MoGeSi (P4/nmm)
functional: r2SCAN
cell parameter a: 3.421 Å
unit cell dimension c: 7.686 Å
volumetric mass density: 7.261 g/cm³
average distance from each atom to its closest neighbor: 2.549 Å
min. internuclear distance: 2.419 Å

Cd3 Se1 Te4 Zn2 (No. 22), P incorporated on the Te sublattice (PTe) (next to 2 Cd and 2 Zn), on 1 of 12 sublattice sites
functional: r2SCAN
cell parameter a: 6.187 Å
cell parameter along the b axis: 6.212 Å
unit cell dimension c: 31.60 Å
average bond length at the dopant site (4 nearest neighbors): 2.417 Å
change in cell volume per atom: -2.434 %

MgPb6S7 (P-1)
functional: r2SCAN
cell parameter a: 5.923 Å
cell parameter along the b axis: 7.228 Å
unit cell dimension c: 9.286 Å

Al6 Ga4 P5 Sb5 (No. 8), As incorporated on the P sublattice (AsP) (site 4 of 5), 20% As substitution
functional: HSE06
cell parameter a: 33.77 Å
cell parameter along the b axis: 4.134 Å
unit cell dimension c: 7.147 Å
average bond length at the dopant site (4 nearest neighbors): 2.486 Å
change in cell volume per atom: 1.171 %

Nb1 O10 Sb1 Ta2 (No. 8), N incorporated on the O sublattice (NO) (site 2 of 8), 5% N substitution
functional: r2SCAN
cell parameter a: 7.710 Å
cell parameter along the b axis: 7.667 Å
unit cell dimension c: 6.927 Å
average bond length at the dopant site (2 nearest neighbors): 1.996 Å
change in cell volume per atom: -0.395 %

Cl1 Hf1 Se2 Tl1 (No. 11), As incorporated on the Se sublattice (AsSe) (3-fold site), on 1 of 16 sublattice sites
functional: r2SCAN
cell parameter a: 8.667 Å
cell parameter along the b axis: 3.856 Å
unit cell dimension c: 8.950 Å
average bond length at the dopant site (3 nearest neighbors): 2.694 Å
change in cell volume per atom: -0.473 %

Pd5SnSe (P4/mmm)
functional: r2SCAN
cell parameter a: 4.103 Å
unit cell dimension c: 6.938 Å

lithium magnesium iodide Li2MgI4 (No. 65), Se incorporated on the I sublattice (SeI) (5-fold site), on 1 of 16 sublattice sites
functional: HSE06
cell parameter a: 8.490 Å
cell parameter along the b axis: 12.08 Å
unit cell dimension c: 4.182 Å
average bond length at the dopant site (5 nearest neighbors): 2.784 Å
change in cell volume per atom: -0.772 %

Sr-Mg-In compound Sr3Mg3In8 (No. 71), Y incorporated on the Sr sublattice (YSr) (17-fold site), 16.7% Y substitution
functional: r2SCAN
cell parameter a: 4.838 Å
cell parameter along the b axis: 10.83 Å
unit cell dimension c: 14.39 Å
average bond length at the dopant site (17 nearest neighbors): 3.640 Å
change in cell volume per atom: -1.793 %

Ge3 Se1 Sn1 Te3 (No. 6), Ag incorporated on the Sn sublattice (AgSn), on 1 of 4 sublattice sites
functional: r2SCAN
cell parameter a: 7.231 Å
cell parameter along the b axis: 4.150 Å
unit cell dimension c: 7.848 Å
average bond length at the dopant site (6 nearest neighbors): 3.086 Å
change in cell volume per atom: -2.119 %

Ta3AlC2 (P63/mmc), Si substituting for C, 1 in 16
functional: r2SCAN
cell parameter a: 3.112 Å
unit cell dimension c: 19.27 Å
average bond length at the dopant site (6 nearest neighbors): 2.364 Å
change in cell volume per atom: 1.958 %

montroydite (mercuric oxide)
functional: r²SCAN+D3(BJ)
cell parameter a: 6.687 Å
cell parameter along the b axis: 5.492 Å
unit cell dimension c: 3.535 Å
volumetric mass density: 11.08 g/cm³
average distance from each atom to its closest neighbor: 2.057 Å
mean interatomic distance between mercury and its 2 nearest neighbouring atoms: 2.060 Å
observed: a = 6.613, b = 5.521, c = 3.522 Å (diffraction, on the paper's own axes), density = 11.23 g/cm³ (orthorhombic)

ilmenite-type magnesium metagermanate, Se incorporated on the Ge sublattice (SeGe), on 1 of 8 sublattice sites
functional: HSE06
cell parameter a: 4.979 Å
unit cell dimension c: 13.76 Å
average bond length at the dopant site (6 nearest neighbors): 2.013 Å
change in cell volume per atom: 1.910 %

Pd5NiGeSi2 (Amm2)
functional: r2SCAN
cell parameter a: 3.525 Å
cell parameter along the b axis: 11.28 Å
unit cell dimension c: 6.323 Å
volumetric mass density: 9.506 g/cm³
average distance from each atom to its closest neighbor: 2.406 Å
min. internuclear distance: 2.311 Å

Co-Pt-Ni compound Co2Pt5Ni5 (No. 12), Ag incorporated on the Pt sublattice (AgPt) (next to 8 Ni and 4 Pt), on 1 of 15 sublattice sites
functional: r2SCAN
cell parameter a: 11.31 Å
cell parameter along the b axis: 3.660 Å
unit cell dimension c: 8.359 Å
average bond length at the dopant site (12 nearest neighbors): 2.681 Å
change in cell volume per atom: 0.382 %

Mg-Y-Rh-Ni compound Mg3YRhNi7 (No. 8), Ca incorporated on the Mg sublattice (CaMg) (next to 1 Mg, 9 Ni, 3 Rh and 3 Y), on 1 of 9 sublattice sites
functional: r2SCAN
cell parameter a: 8.396 Å
cell parameter along the b axis: 4.848 Å
unit cell dimension c: 8.666 Å
average bond length at the dopant site (16 nearest neighbors): 2.991 Å
change in cell volume per atom: 1.163 %